Simulation summary

Calculations on the V_B⁰ defect in Ni2B (I4/mcm, #140) (24-atom cell, Ni-rich growth conditions) with PBEsol yield an E_form of 0.44 eV.
Calculations on the Sn_Ge defect in MnP-type PtGe (Pnma, #62) (on 1 of 16 sublattice sites) with rev-vdW-DF2 (remark: doubtful: it includes the strain energy of another functional's geometry) yield a substitutional energy of 0.36 eV.
Calculations on the Mg3Au (0001) surface (P6_3/mmc, #194) (17.1 Å thick) with AM05 (remark: doubtful: it includes the strain energy of another functional's geometry) yield a surface energy per unit area of 0.93 J/m².
With optB88-vdW, we obtain for a two-dimensional crystal of Ga3P3H2 (R3m, #160) (number of layers: 1) (remark: doubtful) an electron affinity (EA) of 2.47 eV.
With PBEsol, we obtain for a film, in (10-10) orientation, of Ti (ca. 14 Å thick, outermost titanium exchanged for molybdenum) a density of states within about 0.2 eV of the Fermi energy of 1.312 states/eV per atom.
With WC, we obtain for N substituting for C in Nb2SC MAX phase (P63/mmc) (1 in 8) a density of states within about 0.4 eV of the Fermi energy of 0.469 states/eV per atom.
Calculations on the H_i⁰ defect in ordered AlAs0.875Sb0.125 (Pm, #6) (simulation box of 32 atoms) with LDA (remark: doubtful) yield a total spin moment ms of the cell of 0.007 μB and a largest atomic spin magnetic moment of 0.001 μB.
Calculations on the (100) surface of FeCoSi2 (P21) (4.4 Å film) with PET-OMat-S (machine-learned potential) yield a surface energy per unit area of 2.13 J/m².
Experimentally, Mn3GaC (Pm-3m) has an ordered moment of 1.8 μB (cubic perovskite type, for Mn, 4.2 K, antiferromagnetic state, neutron diffraction). With PBE, we obtain for antiperovskite Mn3GaC (Pm-3m, #221) a largest atomic spin magnetic moment of 1.367 μB.
With PBEsol, we obtain for SnSi4C3Ge2 (R3m) (remark: doubtful: it includes the strain energy of another functional's geometry) a heat of formation of 0.41 eV atom⁻¹.
With LAK, we obtain for a sheet of Sn2Ge2Se5S3 (remark: doubtful: it includes the strain energy of another functional's geometry) a heat of formation of -0.21 eV atom⁻¹.
Calculations on the (100) surface of GaAlN2 (P-4m2) (7.9 Å film) with PBEsol yield an electron affinity (EA) of 3.78 eV.
With PBEsol, we obtain for ordered MgTe0.375S0.125Se0.5 (R-3m, #166) a polycrystalline shear wave velocity of 2.993 km/s and a θD from elastic constants of 352.4 K.
In experiments on the (10-10) surface of ZnO (P63mc), the ionisation energy is 8 eV ((10-10) face). With HSE06@PBE, we obtain for the (10-10) surface of wurtzite ZnO (P63mc) (11.2 Å film) an ionisation energy of 7.34 eV.
Calculations on the MnFe2Co (1 1 0) surface (P4mm, #99) (4.0 Å thick) with r²SCAN yield a WF of 4.27 eV.
Calculations on ordered Al0.5In0.5P0.25As0.75 (Pmm2, #25) with HSE06 yield a calculated Eg of 1.36 eV.